LiAlO2 (R-3m) | PBE | calculated density 2.738 g cm⁻³ | mean distance to the closest neighbouring atom 1.808 angstrom | lattice parameter along the a axis 2.896 angstrom | cell parameter along the c axis 16.52 angstrom | average distance from the Li site to its 2 nearest neighbors 1.764 angstrom [experiment: LiAlO2 (phase not stated): density = 2.55 g/cm³]
Ba₃Al₂ZrO₈ (No. 8) | PBEsol | calculated density 6.134 g cm⁻³ | mean distance to the closest neighbouring atom 2.049 angstrom | lattice parameter along the a axis 13.81 angstrom | length of lattice vector b 3.742 angstrom | cell parameter along the c axis 7.476 angstrom | β (conventional cell) 106.3 °
Nb₂WO₆ (No. 136) | r2SCAN | calculated density 7.437 g cm⁻³ | mean distance to the closest neighbouring atom 2.004 angstrom | lattice parameter along the a axis 4.939 angstrom | cell parameter along the c axis 8.525 angstrom | average distance from the W site to its 6 nearest neighbors 2.027 angstrom
gallium orthotantalate (No. 36) | PBE | calculated density 6.714 g cm⁻³ | mean distance to the closest neighbouring atom 1.906 angstrom | lattice parameter along the a axis 3.728 angstrom | length of lattice vector b 16.15 angstrom | cell parameter along the c axis 5.172 angstrom | average distance from the Ga site to its 6 nearest neighbors 2.170 angstrom
CaZn₂NSb (No. 47) | PBEsol | calculated density 5.830 g cm⁻³ | mean distance to the closest neighbouring atom 2.329 angstrom | lattice parameter along the a axis 3.322 angstrom | length of lattice vector b 4.930 angstrom | cell parameter along the c axis 5.332 angstrom | average distance from the N site to its 4 nearest neighbors 2.123 angstrom
titanium digermanide (No. 71) | PBE | calculated density 6.536 g cm⁻³ | mean distance to the closest neighbouring atom 2.766 angstrom | lattice parameter along the a axis 3.128 angstrom | length of lattice vector b 3.554 angstrom | cell parameter along the c axis 8.827 angstrom | average distance from the Ge site to its 12 nearest neighbors 2.874 angstrom [experiment: TiGe2 (TiSi2 type, Fddd): density = 6.69 g/cm³ (X-ray)]
Sr4As2O (I4/mmm) | PBE | calculated density 4.369 g cm⁻³ | mean distance to the closest neighbouring atom 2.758 angstrom | lattice parameter along the a axis 4.882 angstrom | cell parameter along the c axis 16.47 angstrom | average distance from the As site to its 9 nearest neighbors 3.380 angstrom [experiment: a = 4.831 Å]
elpasolite Cs2LiLaCl6 (Fm-3m) | PBEsol | calculated density 3.498 g cm⁻³ | mean distance to the closest neighbouring atom 2.809 angstrom | lattice parameter along the a axis 10.58 angstrom | average distance from the La site to its 6 nearest neighbors 2.740 angstrom [experiment: a = 10.724 Å (elpasolite (cubic K2NaAlF6 type), powder X-ray diffraction); Cs2LiLaCl6 (elpasolite, Fm-3m): density = 3.3 g/cm³ (single crystal, Ce-doped)]
Sn2FeH6 (Fm-3m) | PBE | calculated density 5.323 g cm⁻³ | mean distance to the closest neighbouring atom 1.830 angstrom | lattice parameter along the a axis 7.201 angstrom | average distance from the Sn site to its 12 nearest neighbors 2.552 angstrom
titanium (No. 191) | PBEsol | calculated density 4.825 g cm⁻³ | mean distance to the closest neighbouring atom 2.671 angstrom | lattice parameter along the a axis 4.515 angstrom | cell parameter along the c axis 2.800 angstrom | shortest distance between titanium and a neighbouring atom 2.607 angstrom [experiment: a = 4.625, c = 2.813 Å (ω, hP2, metastable, decompressed); Ti (α, hcp, P63/mmc): density = 4.507 g/cm³]
Tl₂N₂O₃S₃ (No. 6) | PBEsol | calculated density 4.925 g cm⁻³ | mean distance to the closest neighbouring atom 1.705 angstrom | lattice parameter along the a axis 5.462 angstrom | length of lattice vector b 5.736 angstrom | cell parameter along the c axis 6.276 angstrom | β (conventional cell) 94.92 °
TiPtSe4 (P21/m) | rev-vdW-DF2 | calculated density 7.084 g cm⁻³ | mean distance to the closest neighbouring atom 2.535 angstrom | lattice parameter along the a axis 8.407 angstrom | length of lattice vector b 3.652 angstrom | cell parameter along the c axis 8.551 angstrom | β (conventional cell) 93.82 °
Mg₅CuO₆ (No. 65) | PBEsol | calculated density 4.186 g cm⁻³ | mean distance to the closest neighbouring atom 2.095 angstrom | lattice parameter along the a axis 4.201 angstrom | length of lattice vector b 12.64 angstrom | cell parameter along the c axis 4.201 angstrom | average distance from the Cu site to its 6 nearest neighbors 2.110 angstrom
Nb4S7Se (Cm) | PBE+D3(BJ) | calculated density 4.900 g cm⁻³ | mean distance to the closest neighbouring atom 2.472 angstrom | lattice parameter along the a axis 24.62 angstrom | length of lattice vector b 3.318 angstrom | cell parameter along the c axis 5.747 angstrom | β (conventional cell) 103.0 °
NbMoS₃Se (No. 156) | PBE+D3(BJ) | calculated density 5.455 g cm⁻³ | mean distance to the closest neighbouring atom 2.453 angstrom | lattice parameter along the a axis 3.256 angstrom | cell parameter along the c axis 12.07 angstrom | average distance from the Nb site to its 6 nearest neighbors 2.455 angstrom
B2 AlRu | PBE | calculated density 7.845 g cm⁻³ | mean distance to the closest neighbouring atom 2.601 angstrom | lattice parameter along the a axis 3.004 angstrom | average distance from the Al site to its 8 nearest neighbors 2.601 angstrom [experiment: density = 7.87 g/cm³ (CsCl type (B2), theoretical density), a = 2.992 Å (quoted from Fleischer et al.)]
WCrO₆ (No. 103) | r2SCAN | calculated density 5.467 g cm⁻³ | mean distance to the closest neighbouring atom 1.730 angstrom | lattice parameter along the a axis 4.964 angstrom | cell parameter along the c axis 8.180 angstrom | average distance from the Cr site to its 5 nearest neighbors 1.752 angstrom
cubic strontium titanium oxide | r2SCAN | calculated density 5.084 g cm⁻³ | mean distance to the closest neighbouring atom 2.119 angstrom | lattice parameter along the a axis 3.913 angstrom | average distance from the Sr site to its 12 nearest neighbors 2.767 angstrom [experiment: density = 5110 kg/m³ (298 K), a = 3.9 Å (cubic)]
CsW₂O₆ (No. 227), under biaxial strain of -3% in the (001) plane | PBEsol | calculated density 7.448 g cm⁻³ | mean distance to the closest neighbouring atom 2.050 angstrom | shortest bond length from O to its first coordination sphere 1.902 angstrom | longest O bond length in the first coordination shell 1.925 angstrom | ε⊥ (normal to the (001) plane) 2.084 %
B2 NiAl (Pm-3m), -1% biaxial strain in the (001) plane | PBE | calculated density 5.902 g cm⁻³ | mean distance to the closest neighbouring atom 2.502 angstrom | shortest bond length from Al to its first coordination sphere 2.502 angstrom | longest Al bond length in the first coordination shell 2.502 angstrom | ε⊥ (normal to the (001) plane) 1.589 % [experiment: unstrained NiAl (B2, Pm-3m): density = 5.9 g/cm³]
PbSiC2 (P-6m2) | r2SCAN+rVV10 | calculated density 5.916 g cm⁻³ | mean distance to the closest neighbouring atom 1.994 angstrom | lattice parameter along the a axis 3.454 angstrom | average distance from the Pb site to its 3 nearest neighbors 1.994 angstrom
RuMnSe₄ (No. 65) | PBE | calculated density 6.295 g cm⁻³ | mean distance to the closest neighbouring atom 2.464 angstrom | lattice parameter along the a axis 8.103 angstrom | length of lattice vector b 8.114 angstrom | cell parameter along the c axis 3.787 angstrom | average distance from the Se site to its 3 nearest neighbors 2.468 angstrom
WPt (No. 123) | PBEsol | calculated density 20.86 g cm⁻³ | mean distance to the closest neighbouring atom 2.709 angstrom | lattice parameter along the a axis 2.709 angstrom | cell parameter along the c axis 4.111 angstrom | average distance from the Pt site to its 14 nearest neighbors 2.927 angstrom
6H-SiC (P63mc) | PBEsol | calculated density 3.223 g cm⁻³ | mean distance to the closest neighbouring atom 1.885 angstrom | lattice parameter along the a axis 3.078 angstrom | cell parameter along the c axis 15.10 angstrom | shortest distance between silicon and a neighbouring atom 1.884 angstrom [experiment: density = 3.217 g/cm³ (6H, X-ray), a = 3.081, c = 15.17 Å (6H, 298 K)]
CsSrWNbO₆ (No. 216) | r2SCAN | calculated density 7.399 g cm⁻³ | mean distance to the closest neighbouring atom 2.176 angstrom | lattice parameter along the a axis 8.106 angstrom | average distance from the Cs site to its 12 nearest neighbors 2.866 angstrom
YSc₂GaN₄ (No. 8) | PBEsol | calculated density 5.473 g cm⁻³ | mean distance to the closest neighbouring atom 2.209 angstrom | lattice parameter along the a axis 20.68 angstrom | length of lattice vector b 3.207 angstrom | cell parameter along the c axis 5.599 angstrom | β (conventional cell) 95.59 °
SnSeO4 (C2/c) | PBEsol | calculated density 4.753 g cm⁻³ | mean distance to the closest neighbouring atom 1.810 angstrom | lattice parameter along the a axis 8.102 angstrom | length of lattice vector b 5.161 angstrom | cell parameter along the c axis 8.938 angstrom | β (conventional cell) 101.9 °
W3SnS4Te4 (P3m1) | r2SCAN+D3(BJ) | calculated density 7.968 g cm⁻³ | mean distance to the closest neighbouring atom 2.598 angstrom | lattice parameter along the a axis 3.376 angstrom | cell parameter along the c axis 27.63 angstrom | average distance from the Sn site to its 6 nearest neighbors 2.953 angstrom
lanthanum copper oxysulfide (No. 129) | PBEsol | calculated density 6.416 g cm⁻³ | mean distance to the closest neighbouring atom 2.360 angstrom | lattice parameter along the a axis 3.936 angstrom | cell parameter along the c axis 8.370 angstrom | average distance from the Cu site to its 8 nearest neighbors 2.581 angstrom [experiment: density = 6.14 g/cm³ (measured density), a = 3.994, c = 8.521 Å]
Cs₂NaBiI₆ (No. 123), P4/mmm ordering, 67% unlike pairs | r2SCAN | calculated density 4.384 g cm⁻³ | mean distance to the closest neighbouring atom 3.322 angstrom
Lu2GaAlO6 (R3) | PBEsol | calculated density 8.045 g cm⁻³ | mean distance to the closest neighbouring atom 1.979 angstrom | lattice parameter along the a axis 5.234 angstrom | cell parameter along the c axis 14.16 angstrom | average distance from the Lu site to its 6 nearest neighbors 2.228 angstrom
L12 ScIn₃, under biaxial strain of +1% in the (001) plane | PBEsol | calculated density 7.240 g cm⁻³ | mean distance to the closest neighbouring atom 3.152 angstrom | shortest bond length from In to its first coordination sphere 3.152 angstrom | longest In bond length in the first coordination shell 3.178 angstrom | ε⊥ (normal to the (001) plane) -0.664 %